DFT results

| Compound | Space group | System | Method | Result | lab value |
|---|---|---|---|---|---|
| Zn3InGaO6 | R3m | at 12 GPa | DFT (PBEsol) | electron effective mass 0.20 m0 | Zn3InGaO6 (R-3m) at ambient pressure: electron mass = 0.2 m_e (Seebeck coefficient against carrier density) |
| Al4SeS3 | P3m1 | on the lattice of Ga4SeS3 | PBE+D3(BJ) | εs 8.2 | - |